DFT results

cubic perovskite strontium ferrate(IV) in Pm-3m, #221, FM configuration by HSE12s → theoretical E_gap 0.00 eV [experiment: SrFeO3 (Pm-3m): band gap 0.0 eV (film, ellipsometry)]
Cs2InH4F in P4/mmm, #123 by hybrid DFT (HSE06) → theoretical E_gap 2.04 eV
post-perovskite magnesium metasilicate, -1.2% axial strain in the [100] direction by hybrid DFT (HSE06) → theoretical E_gap 7.21 eV [experiment: unstrained MgSiO3 (enstatite, Pbca): band gap 8.8 eV (300 K, normal-incidence specular reflectance)]
CdInSbS in R3m by DFT-PBEsol → theoretical E_gap 0.00 eV
KZnCdBO3Cl2 in R3, #146, at p = 0.5 GPa by PBEsol0 → theoretical E_gap 5.42 eV
Hf2MoSe3Te3 in P3m1, #156 by hybrid DFT (HSE06) → theoretical E_gap 0.00 eV
La5LuAs6 in C2/m, #12 by hybrid DFT (HSE06) → theoretical E_gap 0.00 eV
YCrFeCoC in Pmmm, #47, biaxial ε∥ = -3%, (001) plane by HISS → theoretical E_gap 0.00 eV
SnZnSSe in P3m1, #156, biaxial ε∥ = +2%, (0001) plane by hybrid DFT (HSE06) → theoretical E_gap 1.37 eV
In3Se4 in R-3m, #166, uniaxial [1-100] strain of -3.6%, laterally clamped by HSE06+D3(BJ) → theoretical E_gap 0.00 eV [experiment: In3Se4 (phase not stated): optical gap 0.55 eV (approximate, self-doped n-type)]
Pb2ScBiO6 in R-3, #148, +1.5% axial strain in the [0001] direction by HSE12 → theoretical E_gap 3.15 eV
CsCrSO6 in P312, #149, at the lattice parameters of CsMoSO6 by mBEEF → theoretical E_gap 0.33 eV